Simulation summary

Formula & Space group & Case & Theory & Remark & Electron work function [eV] & observed \\
\hline
Pd$_7$Al$_3$ (110) surface & C2/m, no. 12 & film 7.7 angstroms in thickness & HSE06 & - & 4.5 & - \\
La2O & P4/mmm & (110) surface, 7.7 Å film & HSE06 & - & 2.4 & - \\
ZrCr$_2$Al$_4$ (101) surface & I4/mmm, no. 139 & film 3.9 angstroms in thickness & PBEsol & - & 4.4 & - \\
Pd3CuGa2 & P4/mmm & (101) surface, 11.7 Å film & HISS+SOC & - & 4.4 & - \\
La$_2$Ta$_2$O$_5$Se$_2$ (101) surface & I4/mmm, no. 139 & film 8.0 angstroms in thickness & PBEsol & - & 4.9 & - \\
V$_5$Ge (100) surface & Cmmm, no. 65 & film 6.2 angstroms in thickness & PBEsol & - & 4.9 & - \\
Hf$_2$Mn$_3$Fe & - & (10$\bar{1}$0) surface slab, slab thickness of about 12 Å, indexed in the ordered cell, Mn atoms nearest the surface replaced with Co & PBEsol & - & 3.9 & - \\
MgCuP (10$\bar{1}$0) surface & P$\bar{6}$2m, no. 189 & film 21.7 angstroms in thickness & optB86b-vdW & doubtful & 3.2 & - \\
D024 TiPt$_3$ (0001) surface & - & film 15.7 angstroms in thickness & r²SCAN & - & 5.3 & TiPt3 (Pm-3m): work function = 5.02 eV (single crystal, (111) face, ultraviolet photoelectron spectroscopy) \\
Mn$_5$Co$_6$Si (001) surface & Immm, no. 71 & film 5.9 angstroms in thickness & HSE06 & doubtful & 4.0 & - \\
YAu$_2$Ga$_2$ (100) surface & I4/mmm, no. 139 & film 6.0 angstroms in thickness & PBEsol & - & 4.1 & - \\
Zr$_5$NO$_2$ & - & (110) surface slab, slab thickness of about 10 Å, indexed in the ordered cell, O atoms nearest the surface replaced with Se & vdW-DF3-opt1 & - & 3.6 & - \\
NbW$_3$ (110) surface & Fm$\bar{3}$m, no. 225 & film 9.0 angstroms in thickness & PBEsol & - & 4.7 & - \\
CaPtGe (100) surface & Imm2, no. 44 & film 10.8 angstroms in thickness & PBEsol & - & 3.7 & - \\
AuCu3 & Pmmm & (110) surface, 8.6 Å film & r²SCAN+rVV10+SOC & - & 5.0 & - \\
MoVS$_4$ & C2/m, no. 12 & two-dimensional (2D) nanosheet, 1 ML & optB88-vdW & - & 6.1 & - \\
Ti$_2$Nb$_2$In & - & (010) surface slab, film thickness ~11 Å, plane indexed on the ordered lattice & HSE06 & - & 4.1 & - \\
Ag$_3$Al & - & (11$\bar{2}$0) surface slab, ~9 Å thick, outermost Ag replaced by Au & LDA & - & 4.8 & - \\
ScCo (110) surface & Pm$\bar{3}$m, no. 221 & film 10.9 angstroms in thickness & PBEsol & doubtful & 3.9 & - \\
ScMnSi (100) surface & P4/nmm, no. 129 & film 9.4 angstroms in thickness & PBEsol & - & 4.0 & - \\
HfNb$_2$Ge & - & (001) surface slab, slab thickness of about 8 Å, indexed in the ordered cell, Nb atoms nearest the surface replaced with Zr & PBEsol & - & 4.0 & - \\
BaPt$_4$Si$_4$ (100) surface & I4/m, no. 87 & film 16.9 angstroms in thickness & LDA & - & 4.5 & - \\
Co2AgCu & R3m & (11-20) surface, 7.8 Å film & HSE06 & doubtful: the run may have ended in a false, metastable or unconverged electronic or spin state & 4.1 & - \\
Ag$_7$In$_3$ (100) surface & C2/m, no. 12 & film 14.6 angstroms in thickness & WC & - & 4.0 & - \\